Calculated properties

In experiments on GeSe (Pnma), the bulk modulus is 37.9 GPa. According to CHGNet 0.3.0 (machine-learned potential), rock-salt GeSe has a bulk modulus of 44 GPa.
According to GFN1-xTB (tight binding), TaWMo2Se8 (Pmm2, No. 25) has a bulk modulus of 51 GPa.
According to MACE-MPA-0 (machine-learned potential), Sn2Ge7C3 (P3m1, No. 156) has a bulk modulus of 55 GPa.
At the MACE-MPA-0 (machine-learned potential) level, Cu6PbSb (P4/mmm) shows a bulk modulus of 93 GPa.
According to PET-OMat-S (machine-learned potential), W5HfSi9 (Fmm2, No. 42) has a bulk modulus of 201 GPa.
In experiments on Ti (P63/mmc), the bulk modulus is 105.1 GPa (isothermal). According to PBE, alpha-Ti (P63/mmc) has a bulk modulus of 112 GPa.
At the r²SCAN level, Y3GaN4 (R-3m, No. 166) shows a bulk modulus of 176 GPa.
At the MACE-MPA-0 (machine-learned potential) level, CrMn5GaGe (Amm2, No. 38) (remark: doubtful: it relaxed to a cell whose proportions differ from the given one's by over 8%) shows a bulk modulus of 103 GPa.